compound, space group, case, lab value, functional, volume [Å³/atom]
Nb1 V1, "Cmmm, orthorhombic", -, -, DFT (PBE), 15.9
B1 In2 N3, "P3m1, trigonal", -, -, DFT (LDA), 12.1
NiAs-type NiBi, P63/mmc, -2% uniaxial strain along [0001], -, r2SCAN+SOC, 19.2
ilmenite-type CaSnO3, -, -0.5% uniaxial deformation along [0001], unstrained CaSnO3 (R-3): volume 13.29 Å³/atom (diffraction), DFT (PBEsol), 13.3
ordered TiSSe0.5Te0.5, "P3m1, trigonal", -, -, rev-vdW-DF2, 21.8
Br3 Ni1 Rb1, "P6_3/mmc, hexagonal", -, volume 28.40 Å³/atom (diffraction), DFT (PBE), 30.6
ordered Mg0.4Hg0.6S0.8Se0.2, "R3m, rhombohedral", -, -, DFT (PBE), 26.1
Ge1 Si5, "P3m1, trigonal", -, -, DFT (PBE), 20.9
beta-MgCl2, -, -, volume 22.68 Å³/atom (diffraction), PBE+D3(BJ), 22.1
alpha-Pt2Si, -, under biaxial strain of +0.8% in the (110) plane, unstrained Pt2Si (I4/mmm): volume 15.49 Å³/atom (diffraction), PET-MAD-S 1.6 (machine-learned potential), 15.5
ZrB12, Fm-3m, -, "volume 7.82 Å³/atom (293 K, diffraction)", RPBE, 7.8
Co1 Rh1 Ru1 Ta1, "Pmmm, orthorhombic", +3% uniaxial deformation along [010], -, DFT (PBEsol), 13.6
ordered In0.5Ga0.25Al0.25Sb, "Fmm2, orthorhombic", under biaxial strain of +0.75% in the (001) plane, -, MACE-MPA-0+D3(BJ) (machine-learned potential), 31.7
ordered Ga0.5Al0.5P0.75As0.25, "Cm, monoclinic", +1.5% uniaxial deformation along [001], -, GFN1-xTB (tight binding), 22.2
ordered W0.5Mo0.5N, "Pmm2, orthorhombic", under biaxial strain of -0.5% in the (010) plane, -, PET-OMAD-S (machine-learned potential), 10.0
rock-salt PbSe, -, under biaxial strain of +1.6% in the (001) plane, "unstrained PbSe (Fm-3m): volume 28.45 Å³/atom (120 K, diffraction)", PW91, 30.8